DFT results

S2 Te2 Ti1 V1 (P3m1); PBE+D3(BJ); formation energy: -0.8 eV per atom
β-Ge₃N₄, biaxially strained by +3% in the (0001) plane; DFT-r2SCAN (remark: without LO-TO splitting); highest zone-center phonon: 861 cm⁻¹; vs observed: unstrained Ge3N4 (Fd-3m): highest zone-centre phonon = 854 cm⁻¹ (polycrystal, Raman)
Ni2 Si3 Ti2 Zr1 (Pm); DFT (LDA); calculated band gap: 0.0 eV
CSi2O6 (C2); DFT-PBEsol (remark: without LO-TO splitting); highest zone-center phonon: 1167 cm⁻¹
Sb2SeS2, sheet; DFT-HSE06; calculated smallest direct gap: 2.674 eV
Mo1 S8 Sn3 (R3̄m), biaxially strained by +2.4% in the (0001) plane; DFT-r2SCAN; strain normal to the (0001) plane: -1.010 %
Pt3 Se8 Zr1 (P2/m), at a pressure of 4 GPa; PBE+D3(BJ); density of states within about 0.4 eV of the Fermi level: 0.291 states/eV per atom
Cd1 Mg4 O6 Sn1 (P3̄m1); DFT-PBEsol; density: 5.361 g/cm³; mean distance to the nearest neighbour: 2.174 Å; lattice constant a: 3.094 Å; lattice constant c: 15.86 Å; mean distance from the Sn site to its 6 nearest neighbours: 2.500 Å
Hg3 S1 Se1 Te1 (P3m1); DFT-PBE; lowest optical phonon at the zone centre (negative if imaginary): 18.16 cm⁻¹
SnO, sheet; r2SCAN+D3(BJ); ionization energy: 5.8 eV
TaTiSi (F-43m); DFT-PBEsol (remark: doubtful: the cell is unstable against strain in DFT); elastic constant C11: 68.98 GPa; elastic constant C12: 138.9 GPa; elastic constant C44: -40.56 GPa
Ge3 N8 Pb1 Si1 Sn1 (Pm); PET-OMat-S (machine-learned potential); volume: 14 Å³ per atom